crystal & symmetry & measured & functional & volume [Å³/atom] \\
\hline
CaAg3 & #221 & - & GGA-PBE & 21 \\
Pt & #225 & volume 15.09 Å³/atom (diffraction) & PET-MAD-S 1.6 (machine-learned potential) & 15 \\